{"formula": "In-Y-Ag compound InY2Ag", "sg": "#123", "xc": "HSE06", "density of states within about 0.2 eV of the Fermi level [states/eV per atom]": 0.446, "mean Fermi velocity [10⁵ m/s]": 5.257, "shear modulus (Hill average) [GPa]": 34.52, "Young's modulus (Hill average) [GPa]": 87.94, "elastic constant C11 [GPa]": 95.89, "elastic constant C12 [GPa]": 42.74}
{"formula": "Sc4CS2", "sg": "Cmmm", "xc": "PBEsol", "remark": "without LO-TO splitting", "highest zone-center phonon [cm⁻¹]": 513}
{"formula": "Hf-Pt-Ni compound HfPtNi2", "sg": "#123", "case": "with the lattice vectors of HfPtPd2", "xc": "HSE12s", "magnetic moment [μB per atom]": 0.02}
{"formula": "Ti3Pt2Au", "sg": "P4/mmm", "case": "on the lattice of Sc3Pt2Au", "xc": "r2SCAN", "mean distance to the nearest neighbour [Å]": 2.840, "mean distance from the Ti site to its first shell of neighbours [Å]": 3.031}
{"formula": "Ag-Au-Sn compound AgAuSn2", "sg": "#123", "xc": "r2SCAN", "density of states within about 0.2 eV of the Fermi level [states/eV per atom]": 0.405}
{"formula": "RbBaBO3", "sg": "#12", "xc": "PBEsol", "electron effective mass [electron masses]": 0.56}
{"formula": "MoAl2", "sg": "P4/mmm", "xc": "PBEsol+DMFT", "largest lasting moment of a d shell in the paramagnet [μB]": 0.128, "largest instantaneous moment of a d shell [μB]": 1.736, "mass enhancement of the quasiparticles": 1.136}
{"formula": "Ti5C2N3", "sg": "#187", "xc": "r2SCAN", "volume [Å³ per atom]": 10.1}
{"formula": "ZnSiAs2", "sg": "#160", "case": "under biaxial strain of +2% in the (11-20) plane, other dimensions fixed", "xc": "PBEsol", "remark": "without LO-TO splitting", "highest zone-center phonon [cm⁻¹]": 408}
{"formula": "mercury tin selenide (Hg5Sn3Se8)", "sg": "#166", "xc": "r2SCAN", "lowest optical phonon at the zone centre (negative if imaginary) [cm⁻¹]": 37.90}
{"formula": "lithium oxide (LiO)", "sg": "#12", "xc": "r2SCAN", "lattice constant a [Å]": 5.614, "lattice constant b [Å]": 3.477, "lattice constant c [Å]": 3.870, "density [g/cm³]": 2.181, "mean distance to the nearest neighbour [Å]": 1.732, "β of the conventional cell [°]": 112.3, "experimental value": "LiO (P63/mmc): density = 2.3 g/cm³"}
{"formula": "calcium magnesium rhodium nitride (Ca3MgRh4N4)", "sg": "#121", "xc": "MS-B86bl", "computed band gap [eV]": 0.00}
{"formula": "ordered CdSn0.5Si0.5As2", "sg": "#121", "xc": "LDA", "volume [Å³ per atom]": 25.2}
{"formula": "hafnium tungsten nitride (Hf2WN3)", "sg": "#71", "xc": "r2SCAN", "lowest optical phonon at the zone centre (negative if imaginary) [cm⁻¹]": -115.8}
{"formula": "ordered Ti3Al0.5Ga0.5C", "sg": "#225", "xc": "LDA", "bulk modulus [GPa]": 175}
{"formula": "cesium silver silicide (CsAgSi2)", "sg": "#131", "xc": "r2SCAN+D3(BJ)", "hole mass (harmonic mean over directions) [m_e]": 0.599, "highest zone-centre vibration of the computed cell [cm⁻¹]": 712.3}
{"formula": "ordered Hf0.5Zr0.5Se0.75S0.5Te0.75", "sg": "#6", "xc": "r2SCAN+D3(BJ)", "formation energy [eV per atom]": -1.43}
{"formula": "ordered Hf0.8Zr0.2S1.8Te0.2", "sg": "#156", "xc": "HSE06+D3(BJ)", "density of states within about 0.4 eV of the Fermi level [states/eV per atom]": 0.150}
{"formula": "Al3AsSb2", "sg": "#44", "xc": "PBEsol", "volume [Å³ per atom]": 26.9}
{"formula": "calcium mercury iodide (Ca2HgI4)", "sg": "#166", "xc": "vdW-DF2", "shear modulus (Hill average) [GPa]": 5.79, "Young's modulus (Hill average) [GPa]": 14.66, "elastic constant C11 [GPa]": 25.32, "elastic constant C12 [GPa]": 6.72, "elastic constant C13 [GPa]": 5.45}
{"formula": "Zn3Ag5Al4", "sg": "Cm", "xc": "PBEsol", "density [g/cm³]": 7.507, "mean distance to the nearest neighbour [Å]": 2.726, "lattice constant a [Å]": 9.579, "lattice constant b [Å]": 9.373, "lattice constant c [Å]": 4.797, "β of the conventional cell [°]": 120.0}
{"formula": "La-Ga-Al compound LaGa6Al", "sg": "#123", "xc": "r2SCAN+SOC", "volume [Å³ per atom]": 20.0}
{"formula": "SnGe4Si", "sg": "P3m1", "xc": "r2SCAN", "lowest optical phonon at the zone centre (negative if imaginary) [cm⁻¹]": 50.53, "mean lattice thermal conductivity at 300 K [W/(m K)]": 28.80, "lattice thermal conductivity across the c axis at 300 K [W/(m K)]": 31.96, "lattice thermal conductivity along the c axis at 300 K [W/(m K)]": 22.50, "mean lattice thermal conductivity at 300 K with a single isotope of each element [W/(m K)]": 32.64}
{"formula": "HgTe", "sg": "F-43m", "xc": "HSE06", "volume [Å³ per atom]": 35.4, "experimental value": "volume = 33.70 Å³/atom (diffraction)"}
{"formula": "Cu-Zn-In compound CuZnIn2", "sg": "#194", "case": "with the lattice vectors of IrZnIn2", "xc": "PBEsol", "remark": "doubtful", "density of states within about 0.2 eV of the Fermi level [states/eV per atom]": 0.292}
{"formula": "TiGeO4", "sg": "#31", "xc": "rigid-ion Morse (force field)", "volume [Å³ per atom]": 9.9}
{"formula": "CV2", "sg": "#164", "xc": "HSE06", "density of states within about 0.4 eV of the Fermi level [states/eV per atom]": 0.344}
{"formula": "mercury bromide (HgBr2)", "sg": "#156", "case": "with the lattice vectors of CdBr2", "xc": "r2SCAN+rVV10", "lowest optical phonon at the zone centre (negative if imaginary) [cm⁻¹]": 12.83}
{"formula": "CoPb2I6", "sg": "C2/m", "xc": "LDA", "formation energy [eV per atom]": -0.66}
{"formula": "TeO2", "sg": "#43", "xc": "r2SCAN", "lowest optical phonon at the zone centre (negative if imaginary) [cm⁻¹]": 143.8, "mean lattice thermal conductivity at 300 K [W/(m K)]": 7.257, "mean lattice thermal conductivity at 300 K with a single isotope of each element [W/(m K)]": 7.320, "experimental value": "TeO2 (paratellurite, P41212): thermal conductivity = 3 W/(m K) (single crystal)"}
{"formula": "Ag2HgSiSTe3", "sg": "#8", "xc": "PBEsol", "formation energy [eV per atom]": -0.13}
{"formula": "manganese telluride (MnTe2)", "sg": "#194", "xc": "r2SCAN+rVV10", "remark": "not the ground state; doubtful", "lattice constant c [Å]": 12.47}